Task: estimate the HISS result for MgNbTi (space group No. 44).
Answer: density of states within about 0.2 eV of the Fermi level 0.462 states/eV per atom and mean Fermi velocity 4.437 10⁵ m/s

Task: estimate the vdW-DF2 result for TiZr₂ (space group No. 139).
Answer: density of states within about 0.2 eV of the Fermi level 1.619 states/eV per atom and mean Fermi velocity 2.555 10⁵ m/s

Task: estimate the rev-vdW-DF2 result for Ni3Si (space group Pm-3m) (+2% uniaxial strain along [110]).
Answer: density of states within about 0.2 eV of the Fermi level 0.568 states/eV per atom, mean Fermi velocity 1.486 10⁵ m/s, energy relative to the unstrained cell 3.473 meV/atom and uniaxial stress, positive in tension 5.115 GPa

Q: What does optPBE-vdW give for NbRh (space group No. 221) (cell parameters taken from MnRh)?
A: The density of states within about 0.2 eV of the Fermi level is 1.537 states/eV per atom and the mean Fermi velocity is 4.455 10⁵ m/s.

Q: What does r2SCAN+SOC give for D022 Ni₃Ta (+2.4% (100) biaxial strain, out-of-plane dimension fixed)?
A: The density of states within about 0.2 eV of the Fermi level is 0.390 states/eV per atom, the mean Fermi velocity is 4.261 10⁵ m/s, the energy relative to the unstrained cell is 21.21 meV/atom and the mean in-plane stress, positive in tension is 11.14 GPa.

Task: estimate the WC result for MoZr₅ (space group No. 12) (+2.4% (001) biaxial strain, out-of-plane dimension fixed).
Answer: density of states within about 0.2 eV of the Fermi level 1.411 states/eV per atom

Task: estimate the HISS result for tetragonal CuO₂Sr (+3.6% [110] uniaxial strain).
Answer: density of states within about 0.2 eV of the Fermi level 0.139 states/eV per atom

Task: estimate the HISS result for Nb₅Ru (space group No. 65).
Answer: density of states within about 0.2 eV of the Fermi level 0.644 states/eV per atom

Task: estimate the vdW-DF-cx result for TaTi3Au2 (space group Amm2).
Answer: density of states within about 0.2 eV of the Fermi level 0.950 states/eV per atom

Q: What does DFT-LDA give for ScV₅ (space group No. 65) (cell parameters taken from ScMo₅)?
A: The density of states within about 0.2 eV of the Fermi level is 1.608 states/eV per atom.

Q: What does r2SCAN+SOC give for Mo₅Ru₃ (space group No. 123)?
A: The density of states within about 0.2 eV of the Fermi level is 1.175 states/eV per atom.

Task: estimate the DFT-LDA result for TaHf2W3 (space group P4/mmm) (on the lattice of TaNb2W3).
Answer: density of states within about 0.2 eV of the Fermi level 1.160 states/eV per atom

Task: estimate the DFT (PBEsol) result for rutile O₂Ru.
Answer: density of states within about 0.2 eV of the Fermi level 0.586 states/eV per atom, Drude plasma energy (mean over directions) 3.624 eV, Drude plasma energy (in the basal plane) 3.606 eV, Drude plasma energy (along c) 3.659 eV, resistivity times mean free path, ρλ (mean over directions) 11.72 10⁻¹⁶ Ω m² and resistivity times mean free path, ρλ (in the basal plane) 12.09 10⁻¹⁶ Ω m²
In the lab, it shows a plasma energy of 5.22 eV (Drude term of Drude-Lorentz fit, bulk) and a plasma energy of 3.16 eV (in the basal plane, for light polarised along a, at 10 K and at room temperature, from optical reflectivity, on a single crystal).

Q: What does DFT (r2SCAN) give for GeNi (space group No. 129)?
A: The density of states within about 0.2 eV of the Fermi level is 0.295 states/eV per atom, the mean Fermi velocity is 6.322 10⁵ m/s, the Drude plasma energy (mean over directions) is 5.382 eV, the Drude plasma energy (in the basal plane) is 5.232 eV, the Drude plasma energy (along c) is 5.670 eV and the resistivity times mean free path, ρλ (mean over directions) is 13.32 10⁻¹⁶ Ω m².

Q: What does DFT (r2SCAN) give for Au2AgCu2Sn (space group P-4m2)?
A: The density of states within about 0.2 eV of the Fermi level is 0.363 states/eV per atom, the Drude plasma energy (mean over directions) is 5.918 eV, the Drude plasma energy (in the basal plane) is 5.888 eV, the Drude plasma energy (along c) is 5.977 eV, the resistivity times mean free path, ρλ (mean over directions) is 13.17 10⁻¹⁶ Ω m² and the resistivity times mean free path, ρλ (in the basal plane) is 12.87 10⁻¹⁶ Ω m².

Task: estimate the DFT (r2SCAN) result for Co₂Si₂V (space group No. 139).
Answer: density of states within about 0.2 eV of the Fermi level 0.581 states/eV per atom

Task: estimate the vdW-DF-cx result for CoPtW₂ (space group No. 25).
Answer: density of states within about 0.2 eV of the Fermi level 0.586 states/eV per atom, mean Fermi velocity 4.477 10⁵ m/s, Drude plasma energy (mean over directions) 5.056 eV and resistivity times mean free path, ρλ (mean over directions) 9.899 10⁻¹⁶ Ω m²

Task: estimate the DFT (r2SCAN) result for LaNRu₂Si₂ (space group No. 139) (uniaxially strained by +3% along [110], zero transverse strain).
Answer: density of states within about 0.2 eV of the Fermi level 0.224 states/eV per atom, energy relative to the unstrained cell 11.74 meV/atom and uniaxial stress, positive in tension 7.662 GPa

Q: What does DFT (r2SCAN) give for AuGe₂NiY (space group No. 119)?
A: The density of states within about 0.2 eV of the Fermi level is 0.394 states/eV per atom, the Drude plasma energy (mean over directions) is 4.994 eV, the Drude plasma energy (in the basal plane) is 4.399 eV, the Drude plasma energy (along c) is 6.008 eV, the resistivity times mean free path, ρλ (mean over directions) is 13.36 10⁻¹⁶ Ω m² and the resistivity times mean free path, ρλ (in the basal plane) is 16.75 10⁻¹⁶ Ω m².

Q: What does DFT (r2SCAN) give for Si2GeSn (space group P3m1) (at 1.5 GPa)?
A: The density of states within about 0.2 eV of the Fermi level is 0.083 states/eV per atom.

Q: What does DFT (r2SCAN) give for MgRhZr₂ (space group No. 99)?
A: The density of states within about 0.2 eV of the Fermi level is 0.464 states/eV per atom and the mean Fermi velocity is 4.213 10⁵ m/s.

Task: estimate the hybrid DFT (HSE06) result for TaV2SiC4 (space group P3m1).
Answer: density of states within about 0.2 eV of the Fermi level 0.417 states/eV per atom, shear modulus (Hill average) 91.21 GPa, Young's modulus (Hill average) 240.9 GPa, elastic constant C11 373.5 GPa, elastic constant C12 152.9 GPa and elastic constant C13 147.1 GPa

Q: What does TPSS give for HfInIr₂ (space group No. 123)?
A: The density of states within about 0.2 eV of the Fermi level is 0.329 states/eV per atom and the mean Fermi velocity is 6.057 10⁵ m/s.

Task: estimate the DFT (r2SCAN) result for C₂InNb₄Si (space group No. 187) (cell parameters taken from Nb₄InGaC₂).
Answer: density of states within about 0.2 eV of the Fermi level 0.447 states/eV per atom

Task: estimate the WC result for NaRhF6 (space group R-3).
Answer: density of states within about 0.2 eV of the Fermi level 0.881 states/eV per atom, spin polarisation near the Fermi level -99.99 % and largest spin moment on one atom 1.120 μB

Task: estimate the r2SCAN+rVV10 result for S₃SeV₂ (space group No. 6).
Answer: density of states within about 0.2 eV of the Fermi level 0.178 states/eV per atom, spin polarisation near the Fermi level -68.16 % and largest spin moment on one atom 1.006 μB

Q: What does rMS-RPBEl give for Ti2Mo2Rh (space group I4/mmm)?
A: The density of states within about 0.2 eV of the Fermi level is 0.438 states/eV per atom.

Task: estimate the DFT (r2SCAN) result for GeSn (space group No. 187) (uniaxially strained by +1.5% along [0001], zero transverse strain).
Answer: density of states within about 0.2 eV of the Fermi level 0.026 states/eV per atom, energy relative to the unstrained cell 2.452 meV/atom and uniaxial stress, positive in tension 1.810 GPa

Q: What does r2SCAN+SOC give for LaFeGe3 (space group I4mm) (-2.25% biaxial strain in the (001) plane)?
A: The density of states within about 0.2 eV of the Fermi level is 0.456 states/eV per atom, the energy relative to the unstrained cell is 12.43 meV/atom and the mean in-plane stress, positive in tension is -4.933 GPa.

Q: What does DFT (PBEsol) give for B₂NbW₂ (space group No. 127)?
A: The density of states within about 0.2 eV of the Fermi level is 0.506 states/eV per atom, the shear modulus (Hill average) is 187.0 GPa, the Young's modulus (Hill average) is 468.2 GPa, the elastic constant C11 is 585.3 GPa, the elastic constant C12 is 156.4 GPa and the elastic constant C13 is 199.4 GPa.

Task: estimate the DFT (PBEsol) result for Ge₂HgTe₄Zn (space group No. 12).
Answer: density of states within about 0.2 eV of the Fermi level 0.371 states/eV per atom, shear modulus (Hill average) 22.00 GPa, Young's modulus (Hill average) 58.58 GPa, Poisson's ratio (Hill average) 0.331, longitudinal speed of sound in a polycrystal 3.384 km/s and transverse speed of sound in a polycrystal 1.699 km/s

Q: What does rev-vdW-DF2+SOC give for Pd₂ScTi (space group No. 123)?
A: The density of states within about 0.2 eV of the Fermi level is 1.222 states/eV per atom.